We ran DFT-PBEsol on VHfZrNbO8 in I-4 and found that its volume is 10.6 Å³/atom.
We ran MACE-MPA-0 (machine-learned potential) on In2Ga3AlP6 in Cm and found that its volume is 22.7 Å³/atom.
We ran r²SCAN+D3(BJ)-ATM on SrHfO3 in Pnma and found that its volume is 13.6 Å³/atom.
We ran DFT-PBEsol on TiPd2PtSi3Ge in Pm and found that its volume is 15.1 Å³/atom.
When 1T-SnSe2 is calculated with PBE+D3(BJ), the volume is 25.6 Å³/atom. Measurements on it find a volume of 25.74 Å³/atom (diffraction).
When WGeSi in Cmmm is calculated with PET-MAD-S 1.6 (machine-learned potential), the volume is 14.2 Å³/atom.
When Hf2ZrSnO8 in P1 is calculated with DFT-PBE, the volume is 12.0 Å³/atom.
We ran PET-MAD-S 1.6 (machine-learned potential) on HfNF in P-1 and found that its volume is 13.5 Å³/atom.
When Pd6Si2Ge in P-6 is calculated with MACE-MPA-0 (machine-learned potential), the volume is 14.8 Å³/atom.
When InSb3SeTe5 in Pm is calculated with SevenNet-0+D3(BJ) (machine-learned potential), the volume is 30.2 Å³/atom.
We ran PET-OMAD-S (machine-learned potential) on LiSrSb in Pnma and found that its volume is 26.5 Å³/atom. Measurements on it find a volume of 27.29 Å³/atom (diffraction).
When NbC in F-43m is calculated with DFT (LDA), the volume is 13.7 Å³/atom. When NbC (Fm-3m) is measured, the volume is 11.16 Å³/atom (diffraction).
When half-Heusler ZrCoSb in F-43m is calculated with PET-OMat-S (machine-learned potential), the volume is 18.9 Å³/atom.
When ordered In0.5Al0.5N in P3m1 is calculated with PET-MAD-S 1.6 (machine-learned potential), the volume is 12.9 Å³/atom.
When InGaNSb in R3m is calculated with PW91, the volume is 23.0 Å³/atom.
When Sr4ZrSn3O12 in P4/m is calculated with SevenNet-0+D3(BJ) (machine-learned potential), the volume is 13.7 Å³/atom.
We ran PBE+D3(BJ) on ZrTiAs2Br2 in P2/m and found that its volume is 22.7 Å³/atom.
When YScInAlN4 in Pm is calculated with PET-MAD-S 1.6 (machine-learned potential), the volume is 11.7 Å³/atom.
When In3Al3P3SbAs2 in P31m is calculated with DFT (LDA), the volume is 24.4 Å³/atom.
When Ag5CuSn6 in R-3 is calculated with DFT-r2SCAN, the volume is 22.4 Å³/atom.
We ran PET-OMat-S+D3(BJ) (machine-learned potential) on HgZnS2 in P3m1 and found that its volume is 22.5 Å³/atom.
We ran PET-OMat-S (machine-learned potential) on Pt2Ni3 in C2/m and found that its volume is 12.9 Å³/atom.
When Mg2CdO3 in P21/m is calculated with DFT-r2SCAN, the volume is 10.6 Å³/atom.
We ran SevenNet-0 (machine-learned potential) on ordered ZnSe0.25S0.75 in Cm and found that its volume is 21.1 Å³/atom.
We ran DFT-PBEsol on LiCa3 in Pm-3m and found that its volume is 36.1 Å³/atom.
We ran DFT-PBE on Sc2Co in I4/mcm and found that its volume is 18.6 Å³/atom. When Sc2Co (I4/mcm) is measured, the volume is 19.04 Å³/atom (diffraction).
We ran DFT-PBEsol on ordered Al0.25In0.75 in I4/mmm and found that its volume is 23.5 Å³/atom.
We ran DFT-PBE on cubic perovskite BaSnO3 and found that its volume is 14.6 Å³/atom. Measurements on it find a volume of 13.87 Å³/atom (diffraction).
We ran PET-OMat-S (machine-learned potential) on YVSi2 in Pmc21 and found that its volume is 17.5 Å³/atom.
When ordered AlP0.5As0.5 in Pmn21 is calculated with DFT-r2SCAN, the volume is 21.6 Å³/atom.
We ran MACE-MPA-0 (machine-learned potential) on TiGe2SiO8 in Pmmn and found that its volume is 9.5 Å³/atom.
We ran AM05 on beta-HgS in F-43m and found that its volume is 25.7 Å³/atom. When it is measured, the volume is 25.05 Å³/atom (diffraction).